Simulation summary

BePbZnCdS<sub>4</sub> (I-4) by DD-PBE0 -> calculated VBM–CBM gap 1.88 eV
CaMgTe<sub>2</sub> (R-3m) by r2SCAN -> formation energy -1.44 eV/atom
Sc2MnOs2Sn (P-3m1) by MACE-MPA-0 (machine-learned potential) -> V/N 16.7 Å³ per atom
Cd<sub>5</sub>Se<sub>3</sub>Te<sub>2</sub> (Imm2), in the Hg<sub>5</sub>Se<sub>3</sub>Te<sub>2</sub> lattice by M08-SO -> calculated VBM–CBM gap 2.48 eV; vs experiment: CdSe0.6Te0.4 (hexagonal, P63mc): band gap 1.55 eV (film, optical absorption)
InAlTe3 (Cmc21) by r2SCAN+D3(BJ) -> V/N 32.4 Å³ per atom
PbSi<sub>3</sub>CGe<sub>3</sub> (Pmm2) by GFN1-xTB (tight binding) (remark: without LO-TO splitting) -> highest Γ-point phonon frequency 732 1/cm
In<sub>3</sub>GaTe<sub>2</sub>Se<sub>2</sub> (R3m), sheared by +0.75% between the [1-100] and [11-20] axes by PBE0+SOC -> calculated VBM–CBM gap 0.92 eV
Cd<sub>3</sub>HgSSe<sub>3</sub> (Pm) by r2SCAN+rVV10 -> alloy formation enthalpy from the Pm parent compounds Cd<sub>4</sub>SSe<sub>3</sub> and Hg<sub>4</sub>SSe<sub>3</sub> 7.481 meV per atom
Zn4SnSiO8 (I-4) by PBEsol -> electron effective mass m* 0.26 m₀
CaRh<sub>2</sub>AlSi (I4mm), 5 GPa by r2SCAN -> V/N 16.8 Å³ per atom
Ta<sub>4</sub>GaC<sub>2</sub>As (P-6m2) by SCAN -> average DOS within approximately ±0.2 eV of the Fermi level 0.284 states/eV per atom
Au<sub>2</sub>ZnAsS<sub>4</sub> (I-42m) by rev-vdW-DF2 -> average DOS within approximately ±0.2 eV of the Fermi level 0.399 states/eV per atom